{"formula": "PbICl", "sg": "R-3m", "xc": "HSE", "theoretical minimum direct energy gap [eV]": 3.21}
{"formula": "Ag1 Na1 Te1", "sg": "P6_3mc", "xc": "HSE", "theoretical minimum direct energy gap [eV]": 1.18}
{"formula": "Ag1 Lu1 O2", "sg": "P6_3/mmc", "xc": "r²SCAN", "theoretical minimum direct energy gap [eV]": 2.71}
{"formula": "Au2 H6 K1 Na1", "sg": "Cmme", "xc": "HSE", "theoretical minimum direct energy gap [eV]": 1.82}
{"formula": "AgSn4Te4I", "sg": "I4/m", "xc": "HSE", "theoretical minimum direct energy gap [eV]": 0.91}
{"formula": "BaCdTe2", "sg": "Pnma", "xc": "r2SCAN+rVV10", "theoretical minimum direct energy gap [eV]": 1.63}
{"formula": "KScS2", "sg": "R-3m", "xc": "HSE", "theoretical minimum direct energy gap [eV]": 3.71}
{"formula": "O3 Se1 Zn1", "sg": "P2_1/c", "xc": "HSE", "theoretical minimum direct energy gap [eV]": 5.75}
{"formula": "zircon-type LuVO4", "sg": "I41/amd", "xc": "HSE", "theoretical minimum direct energy gap [eV]": 4.48, "measured": "band gap 3.76 eV (optical absorption)"}
{"formula": "Al1 Na3 P2", "sg": "Ibam", "xc": "HSE", "theoretical minimum direct energy gap [eV]": 2.34}
{"formula": "RbKTe2", "sg": "P63/mmc", "xc": "HSE", "theoretical minimum direct energy gap [eV]": 1.46}
{"formula": "O3 Rh2", "sg": "R-3c", "xc": "HSE", "theoretical minimum direct energy gap [eV]": 2.73, "crystal density [g/cm3]": 8.10, "measured": "density 8.2 g/cm³ (rhombohedral); O3 Rh2 (III, Pbca): band gap 1.2 eV"}
{"formula": "Cs2 Te2", "sg": "Immm", "xc": "HSE", "theoretical minimum direct energy gap [eV]": 1.96}
{"formula": "Ba2 F7 Li3", "sg": "P-42_1m", "xc": "HSE", "theoretical minimum direct energy gap [eV]": 8.70}
{"formula": "monoclinic ZnWO4", "xc": "HSE", "theoretical minimum direct energy gap [eV]": 4.56, "crystal density [g/cm3]": 7.85, "measured": "density 7.872 g/cm³ (wolframite, 298 K, X-ray diffraction)"}
{"formula": "Br4 I2 Zr3", "sg": "Cm", "xc": "HSE", "theoretical minimum direct energy gap [eV]": 1.59}
{"formula": "H1 Se1 Y1", "sg": "P6_3/mmc", "xc": "HSE", "theoretical minimum direct energy gap [eV]": 2.72}
{"formula": "Ba1 I4", "sg": "Cmcm", "xc": "HSE", "theoretical minimum direct energy gap [eV]": 2.13}
{"formula": "Cu2ZrSeI4", "sg": "I4", "xc": "HSE", "theoretical minimum direct energy gap [eV]": 1.93}
{"formula": "S4 Sb1 Tl3", "sg": "P-1", "xc": "HSE", "theoretical minimum direct energy gap [eV]": 2.21}
{"formula": "In1 Se2 Tl1", "sg": "I4/mcm", "xc": "HSE06+D3", "theoretical minimum direct energy gap [eV]": 0.93, "crystal density [g/cm3]": 7.46, "formation energy with respect to competing phases [meV/atom]": -48, "measured": "smallest direct gap 1.36 eV (TlSe type, single crystal, forbidden direct transition fit, optical absorption), density 7.18 g/cm³ (tetragonal, single crystal, 293 K)"}
{"formula": "Br1 Cl1 Zr1", "sg": "P-6m2", "xc": "r2SCAN+rVV10", "theoretical minimum direct energy gap [eV]": 1.43}
{"formula": "Ca1 F1 H4 La1", "sg": "R3m", "xc": "r²SCAN", "theoretical minimum direct energy gap [eV]": 2.77}
{"formula": "As2 Rb2 Zr1", "sg": "Ibam", "xc": "HSE", "theoretical minimum direct energy gap [eV]": 1.20}
{"formula": "N1 Si1", "sg": "Cmc2_1", "xc": "r²SCAN", "theoretical minimum direct energy gap [eV]": 2.66}
{"formula": "Ac1 Br3", "sg": "Cmcm", "xc": "r2SCAN+rVV10", "theoretical minimum direct energy gap [eV]": 4.05}
{"formula": "Cl1 O1 Sb1", "sg": "P2_1/m", "xc": "HSE", "theoretical minimum direct energy gap [eV]": 3.17}
{"formula": "Bi2 Se3", "sg": "C2/m", "xc": "HSE", "theoretical minimum direct energy gap [eV]": 0.88, "measured": "Bi2 Se3 (layered, ambient-pressure phase, R-3m): band gap 0.16 eV (optical)"}
{"formula": "Ac1 K1 O2", "sg": "C2/c", "xc": "r²SCAN", "theoretical minimum direct energy gap [eV]": 3.72}
{"formula": "Bi2 S3", "sg": "P-3m1", "xc": "HSE", "theoretical minimum direct energy gap [eV]": 1.37, "measured": "Bi2 S3 (Pnma): smallest direct gap 1.7 eV (electrodeposited film)"}
{"formula": "Be2 Mg1 N2", "sg": "P-3m1", "xc": "HSE", "theoretical minimum direct energy gap [eV]": 6.55}
{"formula": "CsCl-type RbI", "xc": "HSE", "theoretical minimum direct energy gap [eV]": 4.83, "measured": "RbI (rocksalt, Fm-3m): band gap 6.1 eV"}